First-principles data

Compound	Space group	System	Theory	Remark	Result	experiment
SnSSe	P2/m	+3% uniaxial strain along [001], other dimensions held	PBE+D3(BJ)	doubtful	total (electronic + ionic) dielectric constant 19.0	-
CuCo₅Te₈	F4̄3m, No. 216	-	PET-OMat-S (machine-learned potential)	-	min. optical phonon freq. at Γ (imag. as negative) 83.08 cm^-1	-
MnFeGe	P6₃/mmc, No. 194	-0.5% equibiaxial strain in (0001)	CHGNet 0.3.0 (machine-learned potential)	-	strain energy 0.547 meV/atom; direction-averaged in-plane stress σip (positive for tension) -1.351 GPa	-
In₂GaPAs₂	P4̄m2, No. 115	-	PBEsol	-	bulk elastic modulus 63 GPa	-
NiAl₃	R3̄m, No. 166	-	EAM (force field)	doubtful: it relaxed to a cell whose proportions differ from the given one's by over 8%	cell volume per atom 15.3 Å^3/atom	-
Al₃GaAs₄	P4̄3m, No. 215	-1.5% equibiaxial strain in (111)	PBEsol	-	min. optical phonon freq. at Γ (imag. as negative) 75.26 cm^-1	-
TaPO	P2₁/c, No. 14	-	AM05	-	mean density of states in a window of roughly ±0.4 eV centred on EF 0.367 states/eV per atom	-
Ti5Ga4	P63/mcm	+3% uniaxial strain along [0001]	r2SCAN	-	lattice constant a 7.783 Å; lattice constant c 5.561 Å; volumetric mass density 5.899 g/cm^3; mean nearest-neighbour distance 2.652 Å; shortest center-to-vertex distance in the Ga coordination polyhedron 2.604 Å; maximum first-shell bond length around gallium 2.880 Å	unstrained Ti5Ga4 (P63/mcm): a = 7.861, c = 5.452 Å (diffraction)
LaVS₄	P2/m, No. 10	-	LDA	-	total magnetic moment per atom 0.30 μ_B/atom	-
Ti2Hf3Nb2C7	Imm2	at 10 GPa	PBEsol	-	mean density of states in a window of roughly ±0.4 eV centred on EF 0.239 states/eV per atom	-
GaBNSb	R3m	-	r²SCAN+rVV10	-	mean density of states in a window of roughly ±0.2 eV centred on EF 0.122 states/eV per atom	-
Zn₄Se₃S	P4̄3m, No. 215	-	rev-vdW-DF2	-	cell volume per atom 22.6 Å^3/atom	-
TaN	P6₃/mmc, No. 194	-	RPBE	-	cell volume per atom 11.1 Å^3/atom	volume = 9.89 Å³/atom (diffraction)
AgPt3	Pm-3m	on the lattice of CuPt3	r2SCAN	-	mean density of states in a window of roughly ±0.2 eV centred on EF 0.794 states/eV per atom	-
W₄CoNi	R3̄m, No. 166	-	EAM (force field)	doubtful: it relaxed to a cell whose proportions differ from the given one's by over 8%; without LO-TO splitting	top zone-centre optical mode 261 cm^-1	-
TiIrSi₄	Amm2, No. 38	-	rSCAN	doubtful: it includes the strain energy of another functional's geometry	formation energy from the elements -0.24 eV atom⁻¹	-
CuV₂O₆	P1̄, No. 2	-	PBEsol	-	maximum first-shell bond length around vanadium 1.985 Å	-
MgRuP₂	R3m, No. 160	-	SevenNet-0 (machine-learned potential)	doubtful: it relaxed to a cell whose proportions differ from the given one's by over 8%	min. optical phonon freq. at Γ (imag. as negative) -60.98 cm^-1	-
Li₂SnMoO₆	R3, No. 146	-	PBE	-	cell volume per atom 10.7 Å^3/atom	-
Ru₇Co	Im3̄m, No. 229	-	GFN1-xTB (tight binding)	-	min. optical phonon freq. at Γ (imag. as negative) -259.7 cm^-1	-
CdSiN2	P-6m2	on the lattice of ZnSiN2	r2SCAN	-	mean density of states in a window of roughly ±0.2 eV centred on EF 0.353 states/eV per atom; Fermi-surface average of vF 3.908 10⁵ m/s	-
FePt	R3̄m, No. 166	-	MACE-MPA-0 (machine-learned potential)	-	formation energy from the elements -0.13 eV atom⁻¹	FePt (P4/mmm): formation enthalpy = -46 kJ/mol (high-temperature direct synthesis calorimetry)
SrMgNi₄O₈	I4̄m2, No. 119	ferromagnetic	PBEsol+U	-	mh* (harmonic average over directions) 3.511 m_e; maximum local spin moment 0.907 μ_B	-
Ba₂ZrSnO₆	Fm3̄m, No. 225	constrained to the Sr₂ZrSnO₆ lattice	HSE06@PBE	-	calculated E_gap 6.56 eV	unstrained BaZr0.5Sn0.5O3 (alloy, Pm-3m): band gap = 4.2 eV (UV-vis diffuse reflectance at room temperature)
NbMn₂	P6₃/mmc, No. 194	-	MACE-MPA-0 (machine-learned potential)	-	cell volume per atom 13.2 Å^3/atom	-
Zn2Cu	Fd-3m	-	RPBE	-	mean density of states in a window of roughly ±0.2 eV centred on EF 0.220 states/eV per atom	-
MgZnSiO₄	C2/m, No. 12	-3% [010] uniaxial strain	GLLB-SC	-	calculated Eg^dir 6.051 eV	-
BaTiIr₆Si₄	P6/mmm, No. 191	-	PBE	-	total magnetic moment per atom 0.07 μ_B/atom	-
K₂BiSbO₆	Fm3̄m, No. 225	at p = 9 GPa	MACE-MPA-0 (machine-learned potential)	-	cell volume per atom 13.5 Å^3/atom	-
dhcp Al	-	-	MACE-MPA-0 (machine-learned potential)	without LO-TO splitting	top zone-centre optical mode 245 cm^-1	-
Ru₂CoNiSi₈	Cm, No. 8	-3% [001] uniaxial strain	PBEsol	-	cell volume per atom 13.4 Å^3/atom	-
LiTaO3	Cmcm	-2% biaxial strain in the (100) plane	HSE06	-	calculated Eg^dir 5.421 eV	unstrained LiTaO3 (R3c): smallest direct gap = 4.9 eV (298 K)